PET-MAD-S 1.6 (machine-learned potential) predicts that Pt2SnSi (space group Pmc21) has a bulk modulus B of 85 GPa.
PBE predicts that ordered CdTe₀.₅S₀.₅ (space group P4/mmm, no. 123) has a bulk modulus B of 57 GPa.
PBEsol gives InGaAlP3 (space group P3m1) (on the lattice of InGaAlAs3) a bulk modulus B of 45 GPa.
WC gives CaCdPF (space group P4/nmm, no. 129) a bulk modulus B of 66 GPa.
SevenNet-0 (machine-learned potential) predicts that β-Co has a bulk modulus B of 122 GPa. Measurements on it find a bulk modulus of 182 GPa (300 K).
PET-OMat-S (machine-learned potential) predicts that PbGe (space group F4̄3m, no. 216) has a bulk modulus B of 32 GPa.
PET-MAD-S 1.6 (machine-learned potential) gives Hg3SeTe2 (space group Imm2) (on the lattice of Cd3SeTe2) a bulk modulus B of 44 GPa.
PET-OMat-S (machine-learned potential) predicts that RbAgCl2 (space group P4/mmm) has a bulk modulus B of 24 GPa.